DFT results

Compound, Symmetry, Case, Functional, Remark, Result, expt.
α-As2Se3, -, -, r2SCAN+D4, -, atomic volume 26.6 Å³ per atom, volume 25.93 Å³/atom (diffraction)
majindeite (Mg2Mo3O8), -, -, HSE06, -, computed smallest valence-to-conduction band separation at the same k-point 3.04 eV; ρ_calc 5.46 g/cm3, -
Ca3GeN3, "R-3, #148", -, HSE06, -, computed VBM–CBM gap 1.27 eV, -
HgCd2O3, "R-3m, #166", -, r2SCAN, -, r2SCAN electronic dielectric constant 5.72, -
Ni2PtSn4, "R-3m, #166", -, r2SCAN+rVV10, -, shear elastic modulus 54 GPa; Young's modulus 141 GPa, -
kukharenkoite-(La) (Ba2La(CO3)3F), -, -, r2SCAN, -, shear elastic modulus 33 GPa; Young's modulus 85 GPa, -
Ag3SiTe4, I-42m, -, r2SCAN+rVV10, -, computed VBM–CBM gap 0.00 eV, -
ScHf3N2, "P-3m1, #164", interstitial carbon, r2SCAN, -, E_bind (single C interstitial) 2.01 eV; relaxation volume of one C interstitial 0.6 Å3; total magnetic moment of the cell with one extra C atom relative to the pristine cell 0.00 μB, -
LiAgTiF6, "P321, #150", -, r2SCAN, -, atomic volume 13.1 Å³ per atom, -
RhCuBe2(112), "P4/mmm, #123", -, r2SCAN, -, surface formation energy 2.34 J/m^2, -
TlAgCdTe3, "Cm, #8", -, HSE06, -, computed VBM–CBM gap 0.27 eV, -
ScCuSi, P-62m, -, r2SCAN, -, particle elongation (Gibbs–Wulff construction) 1.02; ECS flatness 1; proportion of the equilibrium particle surface occupied by the dominant facet type 51 %; average surface energy γ_avg of the Wulff particle 1.687 J/m^2; formation energy ΔEf for a 5 nm crystallite -0.491 eV atom⁻¹; Wulff crystal sphericity 0.95, -
Sr8V6O19, C2/m, -, r2SCAN, -, atomic volume 12.6 Å³ per atom, -
Be2PH, "R-3m, #166", -, HSE06, -, enthalpy of formation -0.12 eV atom⁻¹, -
YScZn, Pnma, -, r2SCAN, -, ρ_calc 4.79 g/cm3; energy above the convex hull of competing phases 4 meV/atom; energy of cohesion 3.49 eV atom⁻¹; density of states at the Fermi energy 0.25 per eV per atom, -
PbEr2I2, "R-3m, #166", -, HSE06+D3, 4f levels left out, computed VBM–CBM gap 0.25 eV, -
MnCoAs, Pnma, (210) surface, r2SCAN, -, surface formation energy 1.14 J/m^2, -
CaCu9Si2(101), "I4_1/amd, #141", -, r2SCAN, -, surface formation energy 1.45 J/m^2, -
(NO2)8Ir(AsF6)7F6, "P-1, #2", -, r2SCAN+rVV10, -, atomic volume 12.1 Å³ per atom, -
ZnMo8O10, "Cc, #9", -, r2SCAN+U, -, atomic volume 12.7 Å³ per atom, -
U2GaAl3, R-3m, -, r2SCAN, -, magnetic moment 0.00 Bohr magnetons per atom, -
SmMn2Si2, I4/mmm, (116) surface, r2SCAN, -, vacuum work function 3.91 eV, -
SmZn3P3, "P6_3/mmc, #194", -, r2SCAN, -, ρ_calc 5.29 g/cm3; energy above the convex hull of competing phases -23 meV/atom, -
LaMg4Al2, Pnnm, no spin, r2SCAN, -, enthalpy of formation -0.18 eV atom⁻¹, -